First-principles data

When SrMg7O8 (P3m1) is calculated with BEEF-vdW, the mean atomic volume is 13.4 A^3/atom. We ran SCC-DFTB (tight binding) on monoclinic elemental silicon (Si) (C2/m) (+1.5% equibiaxial strain in (001)) and found that its calculated bandgap is 0.91 eV. When unstrained Si (diamond cubic, Fd-3m) is measured, the band gap is 1.17 eV (0 K, literature experimental gap versus temperature). We ran GW (G₀W₀@HSE06) on rhombohedral tungsten molybdenum telluride (WMoTe4) (R3m) and found that its calculated lowest direct band-gap energy E_dir is 1.537 eV. When orthorhombic intermetallic HfZr2Pt3Sn3 (Amm2) is calculated with BEEF-vdW, the formation energy is -0.71 eV atom⁻¹. We ran rev-vdW-DF2 on orthorhombic intermetallic AgAuCuZn (Pmmm) (keeping the RhAuCuZn lattice) and found that its calculated bandgap is 0.00 eV. We ran r2SCAN+D3(BJ) on PbCl4 (I-42m) and found that its lowest zone-center optical phonon frequency (negative if imaginary) is 60.27 cm^-1. When monoclinic CdCu2GeSeSTe2 (Cm) is calculated with DFT-PBEsol (remark: without LO-TO splitting), the top zone-centre optical mode is 309 cm^-1. When In2AlGaSe4 (I-42m) (on the lattice of In2AlGaTe4) is calculated with DFT-PBEsol (remark: doubtful: the gap is so narrow that the bands may be crossed or inverted), the calculated lowest direct band-gap energy E_dir is 0.161 eV.